DFT results

r²SCAN gives MnPd3Zn12 (P4/mmm) a volume of 13.9 Å³ per atom.

r²SCAN gives KTaOCl4 (C2) a volume of 24.9 Å³ per atom.

Experiment gives Cu4O3 (I41/amd) a volume of 12.09 Å³/atom (diffraction). r²SCAN+U+rVV10 predicts that Cu4O3 (I41/amd) has a volume of 11.8 Å³ per atom.

r²SCAN predicts that Tb2PtGe3 (P6/mmm) has a volume of 20.7 Å³ per atom.

In experiments on FeAl (Pm-3m), the volume is 12.32 Å³/atom (diffraction). revTPSS gives FeAl (P4/mmm) a volume of 11.7 Å³ per atom.

r²SCAN gives Bi2FeO6 (C2) a volume of 13.0 Å³ per atom.

r²SCAN predicts that LuHf2N (Cmmm) has a volume of 18.6 Å³ per atom.

r²SCAN+U predicts that Mg2VF6 (P42/mnm) has a volume of 11.4 Å³ per atom.

HSE06 predicts that In2GeS (I-42d) has a volume of 27.9 Å³ per atom.

r²SCAN gives Fe3Pd13 (P4/mmm) a volume of 14.5 Å³ per atom.

In the lab, CsAlO2 (Fd-3m) shows a volume of 16.60 Å³/atom (diffraction). r²SCAN predicts that CsAlO2 (Fd-3m) has a volume of 16.8 Å³ per atom.

PBEsol predicts that SnTe5 (P2/m) has a volume of 31.1 Å³ per atom.

When Li2Te (Fm-3m) is measured, the volume is 22.93 Å³/atom (diffraction). r²SCAN predicts that antifluorite Li2Te (Fm-3m) has a volume of 23.0 Å³ per atom.

Experimentally, FeO(OH) (Cmc21) has a volume of 9.32 Å³/atom (diffraction). r²SCAN+U+rVV10 gives gamma-FeO(OH) (Cmc21) a volume of 9.2 Å³ per atom.

r²SCAN gives NbFeSb (F-43m) a volume of 17.3 Å³ per atom.

In experiments on K2ZnCr4O14·2H2O (P-1), the volume is 13.58 Å³/atom (diffraction). r²SCAN+rVV10 gives K2ZnCr4O14·2H2O (P-1) a volume of 13.0 Å³ per atom.

r²SCAN predicts that Ca3SbBO3 (P63/mmc) has a volume of 18.2 Å³ per atom.

r²SCAN predicts that La4Ni3Ge (Amm2) has a volume of 24.3 Å³ per atom.

r²SCAN predicts that Cu2ZnSiSe2S2 (C2) has a volume of 19.4 Å³ per atom.

r²SCAN+rVV10 gives HgBeSe2 (I-42d) a volume of 22.0 Å³ per atom.

In the lab, SmAu3Al7 (R-3c) shows a volume of 17.86 Å³/atom (diffraction). r²SCAN gives SmAu3Al7 (R-3c) a volume of 18.0 Å³ per atom.

r²SCAN predicts that Ti2ZnB2 (Cmmm) has a volume of 11.1 Å³ per atom.

r²SCAN+rVV10 predicts that SbClOF8 (Pna21) has a volume of 14.2 Å³ per atom.

r²SCAN gives AgMgGaSe3 (Cc) a volume of 25.5 Å³ per atom.